DFT results

## ordered GaP₀.₅Sb₀.₅ (R3m), pressure: 2 GPa
PBEsol results
lattice constant a: 4.041 Å
c lattice constant: 19.92 Å
ρ_calc: 5.166 g/cm3
nearest-neighbor distance averaged over all atoms: 2.408 Å
Ga-site bond length averaged over the 4 nearest neighbours: 2.484 Å

## ordered GaSe₀.₅S₀.₅ (P6₃mc)
PBE+D3(BJ) results
nearest-neighbor distance averaged over all atoms: 2.409 Å
lattice constant a: 3.680 Å
c lattice constant: 15.68 Å
Ga-site bond length averaged over the 4 nearest neighbours: 2.418 Å

## ordered W₀.₅Mo₀.₅S₂ (P6̄m2)
optB88-vdW results
lowest optical phonon frequency at Γ (imaginary shown as negative): 28.56 1/cm

## FeRuS₄ (P2/m), biaxially strained by +1.5% in the (010) plane, cell otherwise fixed
r2SCAN results
calculated bandgap energy: 0.90 eV

## Ge₂Si₅ (Cm), pressure: 2 GPa
PBEsol results
average volume per atom: 20.4 A^3/atom

## In₄Te₂SeS, ultrathin sheet
PBE results
calculated bandgap energy: 1.00 eV

## YScGaN3 (P3m1), -3% biaxial strain in the (0001) plane, other dimensions held
HSE06 results
calculated smallest direct gap: 2.789 eV

## BiSbS₂ (P3m1)
PET-OMat-S+D3(BJ) (machine-learned potential) results
average volume per atom: 26.0 A^3/atom

## ReO3-type WO₃, -4.5% uniaxial deformation along [001]
r2SCAN results
remark: doubtful
directionally averaged hole effective mass (harmonic mean): 1.675 m_e

## Ni₃Co₃Fe₂ (Pmmm)
PET-OMat-S (machine-learned potential) results
GH: 87.68 GPa
polycrystalline Young's modulus (Hill): 226.6 GPa
Hill-averaged Poisson ratio: 0.292
polycrystalline longitudinal sound velocity: 5.832 km/s
aggregate shear-wave velocity VS: 3.162 km/s
Debye temperature from elastic constants: 472.4 K

## In₂Sc₂YN₅ (Cm), (001)-plane biaxial strain: +2%
PBEsol results
average electron effective mass: 0.50 m_e

## KAgBrI (R3m), at 0.5 GPa
PBE results
calculated smallest direct gap: 2.241 eV

## InAlO3 (R32), -1.5% biaxial strain in the (0001) plane
PBEsol results
lattice constant a: 5.115 Å
c lattice constant: 13.80 Å
ρ_calc: 6.048 g/cm3
nearest-neighbor distance averaged over all atoms: 1.964 Å
shortest O–X distance (X in the first shell): 1.913 Å
maximum first-shell bond length around oxygen: 2.061 Å

## zinc-blende GaAs, pressure: 3 GPa
LDA results
average volume per atom: 21.2 A^3/atom
measured: GaAs (F-43m) at ambient pressure: volume 22.59 Å³/atom (diffraction)

## Zn5S3Se2 (R3m)
PET-OMAD-S (machine-learned potential) results
average volume per atom: 20.4 A^3/atom

## AuMg (Pm3̄m), cell parameters taken from LiAu
PBEsol results
remark: doubtful
nearest-neighbor distance averaged over all atoms: 2.647 Å
Mg-site bond length averaged over the 8 nearest neighbours: 2.647 Å